rhombohedral Ge4SnSiN8 in R3m, +0.5% (0001) biaxial strain / revPBE / average volume per atom 10.7 Å3/atom
tetragonal TiZr2HfO8 in I-4 / MACE-MPA-0 (machine-learned potential) / average volume per atom 11.4 Å3/atom
stannite ZnCu2GeSe4 in I-42m / DFT-PBE / average volume per atom 22.6 Å3/atom [experimental value: volume = 21.73 Å³/atom (diffraction)]
orthorhombic Ga2NbTi in Pmmm / DFT (LDA) / average volume per atom 15.1 Å3/atom
Ba3Sn2 in P43212, -1.5% uniaxial strain along [001] / DFT (LDA) / average volume per atom 36.5 Å3/atom
Au2Cu2In3Sn in Pmm2, +2% biaxial strain in the (010) plane / DFT-r2SCAN / average volume per atom 19.8 Å3/atom
rhombohedral In5P3As2 in R3m / GFN1-xTB (tight binding) / average volume per atom 27.1 Å3/atom
cubic SnO2 in Fd-3m / DFT-PBE / average volume per atom 29.5 Å3/atom [experimental value: SnO2 (P42/mnm): volume = 11.97 Å³/atom (diffraction)]
orthorhombic AlLu2LaO6 in Pmn2_1 / DFT-PBEsol / average volume per atom 13.1 Å3/atom
orthorhombic MoW in Cmme, +2% (010) biaxial strain / EAM (force field) / average volume per atom 16.1 Å3/atom
monoclinic Hg3S2Se in Cc / DFT-PBEsol / average volume per atom 26.5 Å3/atom
Ba2ScVN4 in P4mm, -1.2% biaxial strain in the (100) plane / PET-OMAD-S (machine-learned potential) / average volume per atom 15.7 Å3/atom